Calculations on Sr4CdPbP2As2 [Pm] with optB88-vdW (remark: doubtful: it includes the strain energy of another functional's geometry) yield a ΔH<sub>f</sub> of -0.9 eV atom⁻¹.
With PET-OMat-S (machine-learned potential), we obtain for Ag<sub>2</sub>CuAl [Imm2] a frequency of the lowest Γ-point optical mode (negative values denote imaginary frequencies) of 29.65 cm^-1.
Calculations on Mg2AsP7 [P1] with PET-MAD-S 1.6 (machine-learned potential) (remark: without LO-TO splitting) yield a highest phonon wavenumber at q = 0 (without LO–TO splitting) of 456 cm^-1.
With PET-OMAD-S (machine-learned potential), we obtain for BaCu2GaS4 [I-42m] a mean atomic volume of 20 A^3/atom.
With PET-OMAD-S (machine-learned potential), we obtain for Ti<sub>6</sub>ZnSb<sub>2</sub> [P-62m] a frequency of the lowest Γ-point optical mode (negative values denote imaginary frequencies) of 111.2 cm^-1.
Calculations on PbSi<sub>3</sub>Ge<sub>4</sub> [R3m] (biaxially strained by -2.25% in the (0001) plane) with r²SCAN (remark: without LO-TO splitting) yield a highest phonon wavenumber at q = 0 (without LO–TO splitting) of 401 cm^-1.
Calculations on Zn<sub>2</sub>CoSn [P6<sub>3</sub>/mmc] with HSE yield a frequency of the lowest Γ-point optical mode (negative values denote imaginary frequencies) of 71.88 cm^-1.
Measurements on unstrained YInO3 (P63cm) find a band gap of 3.8 eV (powder, diffuse reflectance edge). With GGA-PBEsol, we obtain for YInO<sub>3</sub> [P6<sub>3</sub>/mmc] (same cell size and shape as LaInO<sub>3</sub>) a calculated energy gap of 1.7 eV.
Calculations on ScZr<sub>2</sub>MgN [P4/mmm] (ε<sub>biax</sub> = +2.4% in the (001) plane, all other strains zero) with HSE yield a calculated energy gap of 0.0 eV.
With r2SCANh, we obtain for Li<sub>4</sub>SrAs<sub>2</sub> [R-3m] a calculated direct band gap of 2.493 eV.
Calculations on HgZnSeTe [R3m] with PBEsol+D3(BJ) yield a ΔH<sub>f</sub> of -0.2 eV atom⁻¹.
With PET-MAD-S 1.6 (machine-learned potential), we obtain for AgCu<sub>2</sub>Sn<sub>2</sub> [P-6m2] a ΔH<sub>f</sub> of 0.3 eV atom⁻¹.
Calculations on HfMoP [P-62m] with HSE12 yield a calculated energy gap of 0.0 eV.
With GGA-PBEsol, we obtain for CsNaH<sub>4</sub>N<sub>2</sub> [Pm] a density of 2.469 g/cm^3, a mean nearest-neighbor separation of 1.433 Å, a lattice parameter a of 5.413 Å, a unit-cell parameter b of 3.779 Å, a unit-cell edge length c of 6.588 Å and a conventional unit-cell parameter β of 110.3 degrees.
With r²SCAN, we obtain for RhIrAl<sub>2</sub> [Fm-3m] (remark: without LO-TO splitting) a highest phonon wavenumber at q = 0 (without LO–TO splitting) of 344 cm^-1.
Calculations on VBiO<sub>5</sub> [C2/c] (biaxially strained by +1.5% in the (001) plane) with r²SCAN yield a longest Bi–X distance (X = first-shell neighbor) of 2.129 Å and an ε<sub>zz</sub> (z normal to the (001) plane) of -0.754 %.